Simulation summary

PBEsol gives BaCaCu2Se4 (P4/mmm) (remark: doubtful: it includes the strain energy of another functional's geometry) an enthalpy of formation of -0.94 eV/atom. Experimentally, SnO2 (Pbcn) has a band gap of 3.74 eV (film, optical transmission). GW (G0W0 from PBE) gives α-PbO2-type SnO2 (Pbcn) a calculated bandgap energy of 2.52 eV. r2SCAN predicts that KScAg4O4 (I-4m2) has a calculated smallest valence-to-conduction band gap at the same k-point of 1.457 eV. PBEsol predicts that Sr2VReS6 (Fm-3m) has an enthalpy of formation of -1.03 eV/atom. PBEsol predicts that Ga3InN4 (P-43m) has an effective mass of electrons of 0.11 m₀. PBE predicts that MgHgZn2S4 (P3m1) (+2.4% biaxial strain in the (0001) plane, other dimensions held) has a ⟨dNN⟩ of 2.436 angstrom, a shortest Hg nearest-neighbour distance of 2.572 angstrom and a maximum first-shell bond length around mercury of 2.603 angstrom. As measured, K2CdSe2O6 (R-3m) has a = 5.697, c = 18.949 Å (298 K, diffraction). PBEsol gives K2CdSe2O6 (R-3m) a mass density of 4.157 g/cm3, a ⟨dNN⟩ of 1.966 angstrom, a lattice parameter a of 5.701 angstrom, a c lattice constant of 18.93 angstrom and a mean distance d_avg of the 9 nearest atoms from the K site of 2.958 angstrom. Experiment gives unstrained ZnS (zincblende, F-43m) a = 5.411 Å (298 K). Experiment gives unstrained ZnS (β, F-43m) a density of 4.09 g/cm³ (300 K). r2SCAN predicts that zinc-blende ZnS (F-43m) (-0.5% biaxial strain in the (111) plane) has a lattice parameter a of 5.375 angstrom, a mass density of 4.169 g/cm3, a ⟨dNN⟩ of 2.326 angstrom, a shortest Zn nearest-neighbour distance of 2.326 angstrom, a maximum first-shell bond length around zinc of 2.330 angstrom and a lattice strain perpendicular to the (111) planes of 0.311 %. PBEsol predicts that CaAl2HfO6 (R32) has a mass density of 6.222 g/cm3, a ⟨dNN⟩ of 1.935 angstrom, a lattice parameter a of 5.218 angstrom, a c lattice constant of 12.51 angstrom and a mean distance d_avg of the 12 nearest atoms from the Ca site of 2.622 angstrom. PBE predicts that Nb2VRu5B2 (P4/mbm) has a V/N of 12.9 Å³/atom. In experiments on AgSbS2 (phase not stated), the formation enthalpy is -103 kJ/mol (298 K, EMF). MACE-MPA-0 (machine-learned potential) predicts that AgSbS2 (R3m) has an enthalpy of formation of -0.10 eV/atom. PBE gives an isolated sheet of Ga2Se2Te a N(EF) of 0.274 states/eV per atom.